Formula; Space group; Case; Functional; Remark; Result; observed
ZrCuGeAs; P4/nmm, no. 129; (100) facet, 7.4 Å film; DFT (r2SCAN); -; "average nearest-neighbor distance 2.512 Å; extent of the slab's atomic coordinates along the surface normal 6.008 Å; shortest interatomic distance d_min 2.361 Å"; -
UPAs; P4/nmm, no. 129; (100) facet, 3.8 Å film; DFT (PBEsol); -; "average nearest-neighbor distance 2.661 Å; extent of the slab's atomic coordinates along the surface normal 2.505 Å; shortest interatomic distance d_min 2.624 Å"; -
ordered Hf1.5Zr0.5Ni2GaSb; C2, no. 5; -; hybrid DFT (HSE06); -; "unit-cell edge length a 8.420 Å; unit cell dimension b 11.89 Å; cell length c 5.954 Å; mass density 9.799 g/cc; average nearest-neighbor distance 2.544 Å; β (conventional cell) 135.0 °"; -
Ruddlesden–Popper Sr3Ti2O7; I4/mmm; P substituting for Ti, 1 in 8; mBEEF; -; "calculated widest DOS gap near the Fermi level EF 2.438 eV; calculated occupied-unoccupied gap 0.000 eV"; undoped Sr3Ti2O7 (layered perovskite, I4/mmm): band gap 3.2 eV
NbMo3As6; Cm; -; DFT (r2SCAN); -; "average bond length from Mo to its 6 closest atoms 2.566 Å; average bond length from Nb to its 6 closest atoms 2.622 Å"; -
Ta4RuRh3Ga2Al2; Imm2, no. 44; -; DFT (r2SCAN); -; bulk elastic modulus 213 GPa; -
ordered Cd0.625Zn0.375Se0.75Te0.25; R3m, no. 160; In_Zn (site 1 of 3), 1 in 9; HISS; -; calculated occupied-unoccupied gap 0.000 eV; -
YPt2Si; Pnma; (100) surface, 7.3 Å film; DFT (PBEsol); -; surface energy 1.99 J/m²; -
HgSrO2; R-3m; -; DFT (r2SCAN); -; direction-averaged hole mass mh (harmonic mean) 1.272 m₀; -
Ti4AuSbN2; P-6m2, no. 187; neutral Va_Sb, 32-atom cell, from the pure elements; optB86b-vdW; doubtful: it includes the strain energy of another functional's geometry; defect formation enthalpy ΔHf 0.63 eV; -
Ru2PtNiAl4; P4/mmm, no. 123; -; DFT-LDA; -; DOS near EF (about ±0.4 eV) 0.332 states/eV per atom; -
Pb3SnS3Se; R3m; -; vdW-DF-cx; -; "calculated widest DOS gap near the Fermi level EF 0.255 eV; calculated occupied-unoccupied gap 0.255 eV"; -
ScPt3Ga3; R-3, no. 148; (0001) facet, 11.7 Å film; HISS; doubtful: it includes the strain energy of another functional's geometry; surface energy 1.35 J/m²; -
FePd3; P6_3/mmc, no. 194; -; DFT (r2SCAN); -; "unit-cell edge length a 5.493 Å; cell length c 4.405 Å"; -
NbNi14Zn; P4/mmm, no. 123; neutral Va_Ni (site 2 of 5), 32-atom cell; PBEsol+DMFT; -; "largest screened d-shell local moment in the paramagnetic phase 0.332 Bohr magnetons; largest instantaneous d-shell magnetic moment 1.746 Bohr magnetons"; -
Fe8Co2Si; C2/m, no. 12; (100) facet, 13.7 Å film; DFT-LDA; doubtful: it includes the strain energy of another functional's geometry; surface energy 3.50 J/m²; -
MoVS4; -; neutral V-on-Mo antisite in a sheet, 36-atom cell; DFT (r2SCAN); -; DOS near EF (about ±0.4 eV) 0.524 states/eV per atom; -
NaMnSi2O6 clinopyroxene; -; -; MACE-MPA-0 (machine-learned potential); -; cell volume per atom 11.1 Å^3/atom; volume 10.60 Å³/atom (diffraction)
MgHg2Zn2Te5; R3m; -; MS0; doubtful: it includes the strain energy of another functional's geometry; formation energy -0.45 eV atom⁻¹; -
CaCo6As4; P-6m2, no. 187; -; DFT (r2SCAN); -; "unit-cell edge length a 6.769 Å; cell length c 3.607 Å"; -
HfSn2S2Te2Se2; Cm, no. 8; -; HSE06+D3(BJ); -; calculated bandgap energy 0.00 eV; -
LaYMn4Si4; P4/mmm; -; hybrid DFT (HSE06); -; "DOS near EF (about ±0.4 eV) 0.351 states/eV per atom; spin polarisation of the electronic states near the Fermi level -32.08 %; largest single-site spin moment (m_max) 3.808 Bohr magnetons"; -
Zr2PbC MAX phase; -; -; DFT (r2SCAN); -; "unit-cell edge length a 3.408 Å; cell length c 14.85 Å"; a = 3.38, c = 14.66 Å (MAX phase)
La2AgAu3Sn4; P-4m2, no. 115; neutral Va_Sn (site 1 of 3), 30-atom cell, from the pure elements; r2SCAN+SOC; doubtful: it includes the strain energy of another functional's geometry; defect formation enthalpy ΔHf 0.71 eV; -
monoclinic AlNbO4; C2/m; (110) surface, 3.6 Å film; DFT (r2SCAN); -; ionization potential 7.58 eV; -
Y2ScCu3; P4/mmm, no. 123; (110) facet, 9.5 Å film; DFT (PBEsol); -; surface energy 1.23 J/m²; -
TaS3; P21/m; -; r2SCAN+D3(BJ); -; average bond length from S to its 3 closest atoms 2.496 Å; -
MgPdAuZn; -; (110) film, about 13 Å thick; BEEF-vdW; -; E_vac − EF 4.48 eV; -
Sr2Bi2O5; P2_1/c, no. 14; neutral Va_Bi, 36-atom cell; hybrid DFT (HSE06); doubtful; calculated widest DOS gap near the Fermi level EF 1.963 eV; -
Mg2Y3Au2AgIn; Amm2; (110) surface, 5.8 Å film; DFT (r2SCAN); -; E_vac − EF 3.28 eV; -
TlInSb4; P6/mmm; -; DFT (PBEsol); doubtful; DOS near EF (about ±0.4 eV) 0.466 states/eV per atom; -
Ba4Ga3Ge; Pmm2, no. 25; neutral Va_Ga (site 2 of 3), 32-atom cell; hybrid DFT (HSE06); -; DOS near EF (about ±0.4 eV) 0.699 states/eV per atom; -